Calculated properties

[DFT (r2SCAN)] PbGd8O13 (P21/m): energy above competing phases = 47 meV/atom
[a hybrid's calculation of manganese's light (HSE06 ΔSCF on r²SCAN+U's structure, scaled to measurement)] CaBiZnO2(AsO4) (Pnma): energy of Mn²⁺'s emission = 1.55 eV
[DFT (r2SCAN)] GdRu2Si (Cmcm) (remark: the magnetic order is undecided): largest atomic moment = 7.07 μB, magnetisation = 0.00 T, size of the spin polarisation at Fermi level = 0.00 %, lead of parallel spins over the best other order = -3 meV per magnetic atom
[DFT (r2SCAN)] YSbSi2As8Te6 (P-1): bulk modulus = 16 GPa